When tetragonal SnK2Cl6 (space group P4/mnc, #128) is calculated with PBE, the density ρ is 2.531 g/cc, the mean nearest-neighbor separation is 2.657 Å, the a-axis length is 7.157 Å, the unit-cell edge length c is 10.49 Å and the shortest Sn nearest-neighbor distance is 2.467 Å. As measured, it has a = 7.058, c = 9.978 Å (diffraction). As measured, SnK2Cl6 (cubic, Fm-3m) has a density of 2.71 g/cm³. When Co5PtFeMn (space group Pmmm, #47) (-1% uniaxial strain along [010]) is calculated with MACE-MPA-0 (machine-learned potential), the volume is 12.0 Å3/atom. We ran SevenNet-0 (machine-learned potential) on AlGaIn2Se6 (space group P-6m2, #187) and found that its compression modulus is 54 GPa. We ran r²SCAN+D3(BJ) on β-P4S5 (at 2 GPa) and found that its calculated lowest direct bandgap is 2.398 eV. We ran r2SCAN on Ga5Ba (space group P6/mmm, #191) (remark: without LO-TO splitting) and found that its highest phonon wavenumber at q = 0 (without LO–TO splitting) is 169 cm⁻¹. We ran revPBE+D3 on Zn2SSe (space group P-4m2, #115) (+2.4% biaxial strain in the (110) plane, other dimensions held) and found that its lowest ω_opt(Γ) (< 0 if imaginary) is 52.32 cm⁻¹. When ZnHgPb2S4 (space group Cm, #8) is calculated with LDA (remark: doubtful: it includes the strain energy of another functional's geometry), the ΔHf is -0.48 eV per atom. We ran r2SCAN on CsCl-type RbBr (space group Pm-3m, #221) and found that its density ρ is 3.902 g/cc, its mean nearest-neighbor separation is 3.575 Å, its a-axis length is 4.128 Å and its average distance from the Rb site to its 8 nearest neighbors is 3.575 Å. As measured, RbBr (cubic, Fm-3m) has a density of 3.35 g/cm³ (298 K). We ran PBEsol on In5PAs4 (space group I-4, #82) (+2% biaxial strain in the (001) plane) and found that its relative change in the (001) interplanar spacing is -2.314 %. We ran r2SCAN on NbPbO3 (space group Pm-3m, #221) (on the lattice of PbTiO3) and found that its mean nearest-neighbor separation is 2.133 Å and its average distance from the Nb site to its 6 nearest neighbors is 1.970 Å. When BAl6PAs6 (space group Imm2) is calculated with WC, the calculated bandgap is 1.01 eV. When Al2YLaO6 (space group I-42m, #121) (+1.6% uniaxial strain along [100]) is calculated with HSE06, the calculated bandgap is 5.24 eV. We ran PBE on SnO2 (space group P6222) and found that its volume is 23.2 Å3/atom. In experiments on SnO2 (P42/mnm), the volume is 11.92 Å³/atom (diffraction). We ran r2SCAN on CrCuLa4O8 (space group P4/mmm, #123) and found that its magnetic moment is 0.00 Bohr magnetons per atom. When Zn2AsI (space group P3m1) is calculated with LDA, the ΔHf is -0.35 eV per atom. We ran r²SCAN+SOC on Zr4Hf4C3N5 (space group Cm, #8) (+5.4% shear strain between [100] and [010]) and found that its density of states within about 0.4 eV of the Fermi energy is 0.247 states/eV per atom. We ran r2SCAN on Hf2CaPbO6 (space group I-42m, #121) and found that its ΔHf is -3.27 eV per atom. We ran rSCAN on YBaAs (space group I4/mmm, #139) (-2% biaxial strain in the (110) plane) and found that its density of states within about 0.2 eV of the Fermi energy is 0.894 states/eV per atom. We ran PBEsol on AgSn2AsBr2 (space group P-6m2) and found that its lowest ω_opt(Γ) (< 0 if imaginary) is 30.50 cm⁻¹. When Ga2InAs3 (space group P3m1, #156) is calculated with SevenNet-0 (machine-learned potential), the ΔHf is -0.29 eV per atom. We ran PBE on Ga2Sr4PN (space group Amm2, #38) and found that its ΔHf is -0.49 eV per atom. When cubic NaBH4 (space group F-43m, #216) is calculated with PBEsol (remark: without LO-TO splitting), the highest phonon wavenumber at q = 0 (without LO–TO splitting) is 2392 cm⁻¹. In experiments on NaBH4 (crystalline NaBH4, Fm-3m), the highest zone-centre phonon is 2330 cm⁻¹ (powder, Raman spectroscopy). We ran HSEsol on Cr2PtSe2Te4 (space group P3m1) and found that its maximum site-projected spin moment is 3.309 Bohr magnetons. We ran PBE on rhombohedral Sb (space group R-3m) (+1% uniaxial strain along [11-20], other dimensions held) (remark: doubtful) and found that its density of states within about 0.2 eV of the Fermi energy is 0.058 states/eV per atom. We ran PBEsol on PbB2SnO6 (space group R-3) and found that its hole effective mass (harmonic mean over directions) is 1.828 m_0. We ran PBE on Co3NiSi8 (space group Cmmm, #65) (+0.8% biaxial strain in the (010) plane) and found that its maximum first-shell bond length around cobalt is 2.333 Å and its relative change in the (010) interplanar spacing is -0.956 %. When Ge2ZrNbO6 (space group P4/mmm) is calculated with LDA, the ΔHf is -2.23 eV per atom. When ZrHfO4 (space group P-4m2, #115) (-1.6% uniaxial strain along [110]) is calculated with PBEsol, the total (electronic + ionic) dielectric constant is 47.5. Experimentally, Hf0.5Zr0.5O2 (alloy, Pca21) has a static permittivity of 36 (10 nm film, 1 kHz, zero bias, oxygen-rich (10 s ozone dose), ferroelectric, small-signal capacitance). When MoSi2-type AlAu2 is calculated with AM05, the in-plane ρλ product is 9.831 10⁻¹⁶ Ω m² and the ρλ figure of merit for c-axis transport is 14.12 10⁻¹⁶ Ω m². When Mo6W (space group Fmmm, #69) is calculated with r²SCAN+rVV10, the volume is 15.7 Å3/atom. When Ni4LaNaSi2 (space group P-6m2, #187) is calculated with PET-OMat-S (machine-learned potential), the GH is 31.31 GPa, the isotropic Young's modulus in the Voigt–Reuss–Hill (VRH) scheme is 81.66 GPa, the single-crystal elastic constant C11 is 176.1 GPa, the single-crystal elastic constant C12 is 70.41 GPa, the single-crystal elastic constant C13 is 26.27 GPa and the single-crystal elastic constant C33 is 85.47 GPa. When Ge3Si3N8 (space group Pm) (+1.6% biaxial strain in the (001) plane) is calculated with MS2, the calculated lowest direct bandgap is 3.560 eV.